Computed values

NbO₂ [P2₁/c] | DFT-r2SCAN | average volume per atom: 11.7 Å³ per atom; vs observed: NbO2 (I41/a): volume = 11.72 Å³/atom (diffraction)
WFe3P2 [Pmn21], (012) surface | DFT-r2SCAN | surface energy: 2.12 J/m^2
Re₂TcO₆ [P-31m] | DFT-r2SCAN | shear modulus of elasticity: 138 GPa | Young's modulus E: 355 GPa
LiHoGe [P-62m] | DFT-r2SCAN | heat of formation: -0.82 eV per atom
Ag₄WTe₄ [P-3m1] | r2SCAN+rVV10 | heat of formation: 0.12 eV per atom
Ti₆CuGa [Pmna] | DFT-r2SCAN | density ρ: 5.55 g cm⁻³ | energy above the lowest-energy combination of other phases: 14 meV per atom | cohesive energy per atom: 4.56 eV per atom | DOS(EF): 0.91 per eV per atom
PtHfIrO₆ [Pmn2₁] | r2SCAN+rVV10 | density ρ: 10.92 g cm⁻³ | energy above the lowest-energy combination of other phases: 30 meV per atom | cohesive energy per atom: 5.98 eV per atom | DOS(EF): 0.16 per eV per atom
KBiScOsO6 [R3] | DFT-HSE06 | heat of formation: -1.83 eV per atom